Formula & Space group & Case & Method & Remark & Result & measured \\
\hline
orthorhombic ordered CdS0.8Se0.2 & Immm, orthorhombic & - & MACE-MPA-0 (machine-learned potential) & - & shear modulus (Hill average) 29.74 GPa; Young's modulus (Hill average) 77.77 GPa & - \\
ordered SnS0.5Se1.5 & - & freestanding sheet & PBE & doubtful & electron affinity 5.23 eV & - \\
trigonal calcium zinc oxide CaZn3O4 & P3m1, trigonal & - & PBE & - & mean electron effective mass 0.28 m_e & - \\
tetragonal strontium titanium tin oxide Sr3Ti2SnO9 & P4/mmm, tetragonal & +3% (001) biaxial strain & SevenNet-l3i5 (machine-learned potential) & - & volume 13.4 Å³/atom & - \\
trigonal C3N3Nb4Ta2 & P3m1, trigonal & - & vdW-DF & - & formation energy -0.95 eV/atom & - \\
orthorhombic strontium lead hafnium oxide SrPbHf2O6 & Pmm2, orthorhombic & -1.5% (001) biaxial strain & MACE-MPA-0 (machine-learned potential) & - & volume 14.2 Å³/atom & - \\
GaSe & - & sheet, +1.5% uniaxial strain along a shortest lattice vector, other dimensions held & GLLB-SC & - & mean electron effective mass 0.17 m_e & - \\
tetragonal Al-Cu compound Al2Cu & I4/mcm, tetragonal & under 9 GPa pressure & EAM (force field) & - & volume 13.9 Å³/atom & Al2Cu (I4/mcm) at ambient pressure: volume = 14.96 Å³/atom (diffraction) \\
Mn3NiF8 & P2/m & - & PBEsol & - & largest spin moment on one atom 4.109 μB & - \\
monoclinic CoGePt3Si3 & Pm, monoclinic & - & PET-OMat-S (machine-learned potential) & without LO-TO splitting & highest zone-center phonon frequency 422 cm-1 & - \\
NiPt & R-3m & - & PW91 & doubtful: it includes the strain energy of another functional's geometry & formation energy 0.01 eV/atom & NiPt (P4/mmm): formation enthalpy = -19 kJ/mol (298 K, calorimetry) \\
rhombohedral Mo-Co compound MoCo & R-3m, rhombohedral & +0.75% (0001) biaxial strain & PBE & - & lattice constant a 2.694 Å; lattice constant c 12.93 Å; density 9.496 g/cm³; mean distance to the nearest neighbour 2.658 Å; shortest distance from Mo to its first shell of neighbours 2.658 Å; longest distance from Mo to its first shell of neighbours 2.694 Å & - \\